ordered In₀.₅Ga₀.₅Sb [P3m1, No. 156] / DFT (LDA) (remark: doubtful: it includes the strain energy of another functional's geometry) / heat of formation 0.0 eV/atom
NiAs-type CrSb [P63/mmc] / DFT-r2SCAN (remark: doubtful: it includes the strain energy of another functional's geometry) / heat of formation -0.1 eV/atom [experiment: formation enthalpy = -5.999 kJ/mol, or -0.03109 eV/atom (powder, 298 K, high-temperature direct synthesis calorimetry)]